## Au2 Ga1 Mg1 Zn1 (P3m1, No. 156)
PET-MAD-S 1.6 (machine-learned potential) results
volume: 18.3 Å³/atom

## P1 Pt3 Y1 (P4mm, No. 99)
AM05 results
volume: 16.9 Å³/atom

## Ge4 P4 Ru1 (P1, No. 1)
PET-MAD-S 1.6 (machine-learned potential) results
volume: 18.3 Å³/atom

## Cd1 Cu3 O4 (R3m, No. 160)
r²SCAN results
volume: 12.2 Å³/atom

## B1 indium phosphide, -0.5% biaxial strain in the (110) plane
vdW-DF-C09 results
volume: 20.7 Å³/atom
experimental value: unstrained InP (F-43m): volume = 25.41 Å³/atom (diffraction)

## Pb3 Si5 (Cm, No. 8)
GGA-PBEsol results
volume: 26.6 Å³/atom

## BiOI (C2/m)
r2SCAN+D3(BJ) results
volume: 26.8 Å³/atom
experimental value: BiOI (P4/nmm): volume = 24.16 Å³/atom (diffraction)

## In2 O6 Zn3 (R3m, No. 160), +3% biaxial strain in the (0001) plane
r2SCAN0 results
volume: 12.9 Å³/atom

## Ca1 Pt1 Sn1 (P4/nmm, No. 129)
GGA-PBEsol results
volume: 23.8 Å³/atom

## Cl6 Cs1 In1 Rb2 (R3, No. 146)
HSE results
volume: 37.1 Å³/atom

## Cu1 Li1 O4 Sr2 (P4/mmm, No. 123)
SevenNet-l3i5 (machine-learned potential) results
volume: 13.5 Å³/atom

## Pb2SnS3 (Immm)
BEEF-vdW results
volume: 27.1 Å³/atom

## 3R-niobium diselenide, -1% biaxial strain in the (0001) plane
BEEF-vdW results
volume: 23.1 Å³/atom
experimental value: unstrained NbSe2 (R3m): volume = 21.62 Å³/atom (diffraction)

## InS (indium monosulfide) (C2/m, No. 12)
rVV10 results
volume: 27.5 Å³/atom
experimental value: InS (Pnnm): volume = 23.29 Å³/atom (diffraction)

## Ag1 Hf2 Pd3 (P4mm, No. 99), +0.5% uniaxial strain along [001]
HSEsol+SOC results
volume: 16.8 Å³/atom

## Ca1 Mg3 (P63/mmc, No. 194)
GGA-PBEsol results
volume: 26.3 Å³/atom

## Al1 As2 Ga3 P2 (Fmm2, No. 42)
WC results
volume: 21.7 Å³/atom

## Rh1 Sb1 Se1 (P213, No. 198)
r²SCAN results
volume: 20.1 Å³/atom

## Ba1 Ca1 Ni2 Si2 (P4mm, No. 99)
r²SCAN results
volume: 23.4 Å³/atom

## orthorhombic WSnO4, +2.25% biaxial strain in the (100) plane
r2SCAN+SOC results
volume: 14.2 Å³/atom
experimental value: unstrained WSnO4 (Pnna): volume = 13.65 Å³/atom (diffraction)

## Cs1 Rb1 Te1 (P4/nmm, No. 129), -3% biaxial strain in the (001) plane
PET-MAD-S 1.6 (machine-learned potential) results
volume: 53.2 Å³/atom

## manganese aluminum boride MAB phase, +2% biaxial strain in the (001) plane
HSEsol results
volume: 8.9 Å³/atom
experimental value: unstrained Mn2AlB2 (Cmmm): volume = 9.35 Å³/atom (diffraction)

## Ba2 La1 O6 Ru1 (R-3, No. 148), +2% uniaxial strain along [11-20]
PET-OMat-S (machine-learned potential) results
remark: not the ground state
volume: 16.1 Å³/atom
experimental value: unstrained Ba2 La1 O6 Ru1 (P-1): volume = 15.59 Å³/atom (diffraction)

## Al1 As1 Ga2 N2 (P3m1, No. 156)
r²SCAN results
volume: 14.4 Å³/atom

## Ca1 Se2 Sn1 (R-3m, No. 166)
GGA-PBEsol results
volume: 26.4 Å³/atom

## TaZn6Al (P4/mmm)
HSE results
volume: 15.2 Å³/atom

## rhombohedral zinc indium sulfide, +1.5% biaxial strain in the (0001) plane
HSE06+D3 results
volume: 23.2 Å³/atom
experimental value: unstrained ZnIn2S4 (R3m): volume = 22.65 Å³/atom (diffraction)

## Ag1 N1 S3 (R3m, No. 160)
GGA-PBEsol results
volume: 18.7 Å³/atom

## As2 In3 P1 (I-4m2, No. 119)
r²SCAN results
volume: 27.6 Å³/atom

## cubic titanium trialuminide
DFT-LDA results
volume: 14.9 Å³/atom

## Hg2 Mg2 S3 Se1 (R3m, No. 160), -2% biaxial strain in the (11-20) plane
HSE results
volume: 24.6 Å³/atom

## Pt3Pd2Cu (P-3m1)
PET-OMAD-S (machine-learned potential) results
volume: 14.3 Å³/atom